Compound & Symmetry & System & Theory & Remark & Result & measured \\
\hline
ZIS & - & nanosheet, -1.2% in-plane biaxial strain & HSE06+D3(BJ) & doubtful & E$_{vac}$ − E$_{VBM}$ 4.11 eV & - \\
ScAl$_{3}$C$_{3}$ & P6$_{3}$/mmc & +0.5% axial strain in the [0001] direction & WC & - & theoretical VBM–CBM gap 0.00 eV & - \\
NaVOH3 & P-1 & on the lattice of NaNbOH3 & r2SCAN meta-GGA & - & maximum local spin moment 0.802 Bohr magnetons & - \\
ScCo$_{6}$Ge$_{6}$ & P6/mmm & - & RPBE & - & theoretical VBM–CBM gap 0.00 eV & - \\
SnGeS$_{4}$ & - & nanosheet, in-plane uniaxial ε = +1%, ⊥ shortest lattice translation & DFT (PBE) & - & electron affinity χ 5.62 eV & - \\
Mn$_{3}$Pt & P6$_{3}$/mmc & +4.5% axial strain in the [1$\bar{1}$00] direction & PET-OMat-S (machine-learned potential) & - & mean atomic volume 12.6 Å³/atom & unstrained Mn3Pt (Pm-3m): volume = 14.08 Å³/atom (diffraction) \\
Al$_{5}$B$_{2}$N$_{7}$ & R3m & in the Ga$_{5}$B$_{2}$N$_{7}$ lattice & DFT-LDA & - & theoretical VBM–CBM gap 2.88 eV & - \\
Pb$_{3}$TiZr$_{2}$O$_{9}$ & Cmmm & at 6 GPa & DFT-LDA & - & mean atomic volume 12.8 Å³/atom & - \\
PdNi$_{3}$Ge$_{4}$ & Pm & at 1.5 GPa & DFT (PBE) & - & DOS near E$_{F}$ (about ±0.2 eV) 0.338 states/eV per atom & - \\
Co$_{3}$Fe & C2/m & - & SevenNet-0 (machine-learned potential) & - & incompressibility 187 GPa & - \\
selenium & P3$_{1}$21 & - & PBE+D3(BJ) & - & G$_{VRH}$ 19.05 GPa; isotropic Young's modulus in the Voigt–Reuss–Hill (VRH) scheme 46.48 GPa; elastic modulus C$_{11}$ 35.88 GPa; elastic modulus C$_{12}$ 9.38 GPa; elastic modulus C$_{13}$ 27.08 GPa & shear modulus = 9 GPa, Young's modulus = 24 GPa, C11 = 19.8 GPa (at room temperature, on a single crystal), C12 = 7.1 GPa (hexagonal, single crystal, 300 K), C13 = 26.2 GPa (hexagonal, single crystal, 300 K) \\
FeSb2 & Pnnm & -2.25% biaxial strain in the (010) plane, other dimensions held & DFT (PBE) & - & theoretical VBM–CBM gap 0.00 eV & unstrained FeSb2 (Pnnm): band gap = 0.03 eV (single crystal, thermally activated resistivity) \\
BST50 & Cm & - & rigid-ion Morse (force field) & doubtful & mean atomic volume 12.4 Å³/atom & - \\
Ga$_{2}$AsP & Cm & -1% axial strain in the [001] direction & DFT (PBEsol) & - & longest P bond length in the first coordination shell 2.361 Å; ⟨ε$_{⊥}$⟩ 0.170 % & - \\
MoAg & P$\bar{6}$m2 & in the CoAg lattice & DFT (PBEsol) & - & average nearest-neighbor distance 2.669 Å; mean distance d$_{avg}$ of the 12 nearest atoms from the Mo site 2.692 Å & - \\
Ba$_{4}$HfZr$_{3}$O$_{12}$ & Im$\bar{3}$m & (001) plane strained biaxially by -2% & PET-OMAD-S (machine-learned potential) & - & mean atomic volume 14.1 Å³/atom & - \\
CdTi$_{2}$SnO$_{6}$ & R3 & +3.6% shear, axes [0001] and [11$\bar{2}$0] & SevenNet-0 (machine-learned potential) & - & E(ε) − E(0) 1.123 meV per atom; tangential stress 0.758 GPa & - \\
gamma-GaSe & R3m & +2% biaxial strain in the (0001) plane & DFT-LDA & - & E(ε) − E(0) 6.619 meV per atom; mean in-plane stress σ$_{∥}$ (positive = tensile) 2.208 GPa & - \\
ZnSiN2 & R-3m & - & PBE+D3(BJ) & - & mean atomic volume 8.6 Å³/atom & - \\
rock-salt lead(II) selenide & - & -2% axial strain in the [111] direction & DFT-LDA & - & E(ε) − E(0) 1.463 meV per atom; tension-positive uniaxial stress -0.939 GPa & - \\
WMoN & I4$_{1}$md & +1% axial strain in the [110] direction & DFT (PBEsol) & - & cell parameter a 4.254 Å; c-axis lattice parameter 7.886 Å; density ρ 13.67 g cm⁻³; average nearest-neighbor distance 2.084 Å; minimum distance from N to its nearest neighbors 2.083 Å; longest N bond length in the first coordination shell 2.130 Å & - \\
Li$_{2}$Ag & P6/mmm & in the Li$_{2}$Pt lattice & r2SCAN meta-GGA & - & DOS near E$_{F}$ (about ±0.2 eV) 0.303 states/eV per atom; ⟨v$_{F}$⟩ 8.231 10⁵ m/s & - \\
Ta$_{4}$WVC$_{6}$ & P3m1 & (0001) plane strained biaxially by -1.2% & rev-vdW-DF2 & - & theoretical VBM–CBM gap 0.00 eV & - \\
Rb$_{2}$NiTe$_{2}$ & Immm & +4.5% shear, axes [100] and [010] & HSEsol & - & theoretical VBM–CBM gap 1.28 eV & - \\
wurtzite aluminum antimonide & P6$_{3}$mc & (0001) plane strained biaxially by -0.75% & GW (G₀W₀@LDA) & - & theoretical VBM–CBM gap 1.49 eV & unstrained AlSb (F-43m): band gap = 1.58 eV (indirect) \\
MoSeTe & P6$_{3}$mc & (0001) plane strained biaxially by +1% & GW (G₀W₀@PBE) & - & theoretical direct gap E$_{g}$,dir 1.543 eV & - \\
Sn$_{2}$GeSiO$_{8}$ & Cmm2 & (010) plane strained biaxially by -3.6% & DFT (PBE) & - & hole conductivity effective mass (directional harmonic mean) 1.618 m_e & - \\
Zr$_{5}$Al$_{2}$C$_{3}$ & R$\bar{3}$m & - & DFT (PBE) & - & enthalpy of formation -0.77 eV atom⁻¹ & - \\
BaCaF$_{2}$Cl$_{2}$ & R3m & - & PBE+D3 & - & theoretical VBM–CBM gap 5.97 eV & - \\
AlInSb$_{2}$ & F$\bar{4}$3m & - & PBE+D3 & - & enthalpy of formation -0.14 eV atom⁻¹ & - \\
Ni3Cu3Sn2 & Amm2 & -2.4% biaxial strain in the (100) plane & DFT (PBE) & - & mean atomic volume 13.4 Å³/atom & - \\
NaPO3 & R3m & on the lattice of AgPO3 & HSE06@PBE & - & theoretical direct gap E$_{g}$,dir 4.986 eV & - \\